First-principles data

Crystal & Space group & Theory & Remark & Result & experimental value \\
\hline
orthorhombic SrC₂ & Cmce & r2SCAN & - & Raman shift of the strongest line above 50 cm⁻¹ 1905 1/cm; differential Raman cross-section per unit volume of the most intense peak above 50 cm⁻¹ 609.8 10⁻⁹ per cm and steradian; total Raman scattering efficiency above 50 cm⁻¹ (excluding LO modes) 1124.9 10⁻⁹ per cm and steradian; integrated intensity of the strongest Raman mode normalized to the total spectral area 54 %; highest Γ-point phonon frequency without LO–TO splitting 1907 1/cm & SrC2 (I4/mmm): highest zone-centre phonon 1850 cm⁻¹ (powder) \\
hexagonal K₂ThCl₆ & P-62m & PBEsol & with a line 81% as strong at 193 cm⁻¹ & Raman shift of the strongest line above 50 cm⁻¹ 257 1/cm & - \\